DFT results

DFT (r2SCAN) predicts that YSc6InN8 (yttrium scandium indium nitride) (space group C2/m, no. 12) has a mean atomic volume of 12.1 Å3/atom. r2SCAN+rVV10 predicts that TiMnTe4 (space group C2/m) has a mean atomic volume of 27.2 Å3/atom. vdW-DF2 gives VCoGe2 (vanadium cobalt germanide) (space group P4/nmm, no. 129) a mean atomic volume of 15.1 Å3/atom. EAM (force field) gives Ag5Pd3Al intermetallic (space group Imm2, no. 44) a mean atomic volume of 16.0 Å3/atom. hybrid DFT (HSE06) predicts that In8As7Sb (space group P-4m2) has a mean atomic volume of 29.2 Å3/atom. hybrid DFT (HSE06) predicts that MgBeZn3Se5 (magnesium beryllium zinc selenide) (space group Imm2, no. 44) has a mean atomic volume of 22.4 Å3/atom. rVV10 predicts that C10H6Br2N2O4 (space group P-1, no. 2) (P = 2 GPa) (remark: doubtful: the cell isn't fully relaxed) has a mean atomic volume of 10.9 Å3/atom. DFT (r2SCAN) gives Ga3NBi2 (space group P4/mmm, no. 123) a mean atomic volume of 20.7 Å3/atom. DFT (PBEsol) gives CuRuFeAl (space group F-43m) a mean atomic volume of 12.4 Å3/atom. DFT (r2SCAN) gives CrFe2Rh intermetallic (space group I4/mmm, no. 139) (remark: doubtful) a mean atomic volume of 13.0 Å3/atom. hybrid DFT (HSE06) gives KYS2 (potassium yttrium sulfide) (space group P6_3/mmc, no. 194) a mean atomic volume of 25.9 Å3/atom. As measured, KYS2 (R-3m) has a volume of 25.54 Å³/atom (293 K, diffraction). WC gives WGaI6 (tungsten gallium iodide) (space group F-43m, no. 216) a mean atomic volume of 39.4 Å3/atom. DFT (r2SCAN) gives Ta2Co5NiAl4 intermetallic (space group I4/mmm, no. 139) a mean atomic volume of 12.2 Å3/atom. HSE06+D3 predicts that ordered HfPtS1.5Se2.5 (space group P3m1, no. 156) (uniaxially strained by -2% along [1-100]) has a mean atomic volume of 22.4 Å3/atom. DFT (PBEsol) predicts that CsCl-type YbIn has a mean atomic volume of 25.9 Å3/atom. As measured, it has a volume of 28.05 Å³/atom (diffraction). DFT (r2SCAN) predicts that Cd2Hg4Se3S3 (space group P1, no. 1) has a mean atomic volume of 27.6 Å3/atom. DFT (PBEsol) gives Cs3SO4H (space group P-43m, no. 215) a mean atomic volume of 23.1 Å3/atom. PET-OMat-S (machine-learned potential) predicts that In2AlSe4 (indium aluminum selenide) (space group I-4, no. 82) ((001) biaxial strain, ε = +0.75%) has a mean atomic volume of 30.6 Å3/atom. PET-OMAD-S (machine-learned potential) predicts that Pd2Si (palladium silicide) (space group P6_3/mmc, no. 194) (P = 20 GPa) has a mean atomic volume of 12.7 Å3/atom. As measured, Pd2Si (P-62m) at ambient pressure has a volume of 13.94 Å³/atom (diffraction). rev-vdW-DF2 gives Sc8SeS5Te6 (space group Pm) a mean atomic volume of 24.4 Å3/atom. DFT (r2SCAN) predicts that ordered Cd0.5Hg0.5S (space group Cm, no. 8) has a mean atomic volume of 25.7 Å3/atom. PET-OMat-S+D3(BJ) (machine-learned potential) gives CH6BF4N3 (space group R3m, no. 160) (P = 3 GPa) a mean atomic volume of 8.0 Å3/atom. Experimentally, CH6BF4N3 (R3m) at ambient pressure has a volume of 9.73 Å³/atom (diffraction). r2SCAN+rVV10 predicts that TaWIrCo5 (space group Amm2) has a mean atomic volume of 12.0 Å3/atom. DFT (r2SCAN) gives LiIn2BiSe2 (space group I-4m2) a mean atomic volume of 30.1 Å3/atom.